First-principles data

1. orthorhombic Ti<sub>2</sub>NiB<sub>3</sub> (Cmcm), compare: mixture: RPBE volume in RPBE 9.76 Å³ per atom, formation energy in RPBE -0.866 eV per atom
2. tetragonal V<sub>4</sub>C (I4<sub>1</sub>/amd): r2SCAN density 6.08 g/cm³, energy above competing phases 95 meV/atom, cohesive energy 5.51 eV/atom, states at Fermi level 0.51 per eV per atom
3. triclinic In<sub>3</sub>C<sub>2</sub>F (P1): r2SCAN volume 20 Å³/atom
4. hexagonal Cu<sub>2</sub>WO<sub>6</sub> (P6<sub>3</sub>/mcm): r2SCAN formation energy -1.1 eV/atom
5. hexagonal Ti<sub>4</sub>Mn<sub>2</sub>C<sub>5</sub>As (P6<sub>3</sub>/mmc): PBEsol volume 10 Å³/atom
6. monoclinic AgFe<sub>4</sub>F<sub>14</sub> (P2<sub>1</sub>/m): r2SCAN+U density 3.46 g/cm³, energy above competing phases 33 meV/atom
7. orthorhombic Mo<sub>3</sub>Mn<sub>6</sub>InSi<sub>2</sub> (Immm): r2SCAN largest atomic moment 3.31 μB, magnetisation 0.00 T, size of the spin polarisation at Fermi level 0.00 %, lead of parallel spins over the best other order -45.4 meV per magnetic atom
8. Ag2TaXeF11 (C2/c): r2SCAN shear modulus 11 GPa, Young's modulus 28 GPa
9. monoclinic NiAuTe (C2/m), spin-paired calculation: r2SCAN+rVV10 volume 18 Å³/atom
10. monoclinic FePO<sub>4</sub> (iron phosphate) (C2): r2SCAN+U bulk modulus 26 GPa [experimental value: FePO4 (P3121): bulk modulus 24.2 GPa (high-pressure neutron powder diffraction)]
11. cubic Mg<sub>3</sub>B<sub>7</sub>O<sub>13</sub>Cl (F-43c), (311) slab: r2SCAN surface energy 1.4 J/m2
12. monoclinic GeTeSe<sub>4</sub> (P2<sub>1</sub>/m): r2SCAN+rVV10 density 5.25 g/cm³, energy above competing phases 43 meV/atom, cohesive energy 3.01 eV/atom